As measured, Br4Cs2I2Sn (alloy, Fm-3m) has a band gap of 1.63 eV (film, from diffuse reflectance spectra). r2SCAN+rVV10 predicts that the Br$_4$Cs$_2$I$_2$Sn (100) surface (#139) (11.9 Å thick film) has a calculated E$_g$ (direct) of 1.330 eV.
HSE06 predicts that the Cd$_3$MgS$_2$Se$_2$ (11-20) surface (#160) (6.3 Å thick film) has a surface energy per unit area of 0.41 J/m^2.